First-principles data

Compound; Space group; Case; Theory; Remark; Result; measured
NaMnAs; P4/nmm, #129; -; r2SCAN meta-GGA; -; volume 20 Å³ per atom; volume = 20.87 Å³/atom (diffraction)
Mo3Te5; Cm; -; r2SCAN+rVV10; the magnetic order is undecided; net magnetic moment 0.0 μB per atom; -
Li3Hg3InSb4; P-43m; -; r2SCAN+rVV10; -; net magnetic moment 0.0 μB per atom; -
(321)-oriented LuCr₂Ga₄ surface; I4/mmm, #139; -; r2SCAN meta-GGA; -; work function 4.0 eV; -
Sc6Mn3Ni6RuGa2; C2/m; (201) surface; r2SCAN meta-GGA; -; surface energy 1.8 J/m²; -
CoNi₂Ge₂; Pbcm, #57; -; r2SCAN meta-GGA; -; "density 8.67 g/cm³; energy above competing phases 58 meV/atom; cohesive energy 4.51 eV/atom; states at Fermi level 0.57 per eV per atom"; -
Ga₂TeF₄; P2₁/c, #14; -; r2SCAN+rVV10; -; theoretical least direct gap 1.07 eV; -
Mg2HBO4; Ima2; -; a learned potential, on a structure that the potential relaxed and DFT didn't; -; "volume by a learned potential, on a structure that it relaxed and DFT didn't 14.44 Å³ per atom; formation energy by a learned potential, on a structure that it relaxed and DFT didn't -2.608 eV per atom; energy above rivals by a learned potential, on a structure that it relaxed and DFT didn't 89 meV per atom"; -
Sr2Mo2O5; C2/m; -; r2SCAN meta-GGA; -; "density 6.10 g/cm³; energy above competing phases 51 meV/atom; cohesive energy 5.71 eV/atom; states at Fermi level 0.26 per eV per atom"; -
Co₂HfSnO₆; Ibca, #73; -; r2SCAN+U+rVV10; -; formation energy -2.2 eV per atom; -
Ba5NiO2; C2/m; -; r2SCAN meta-GGA; -; formation energy -1.4 eV per atom; -
(331)-oriented Cs₂AgAu surface; Fm-3m, #225; -; r2SCAN meta-GGA; -; surface energy 0.2 J/m²; -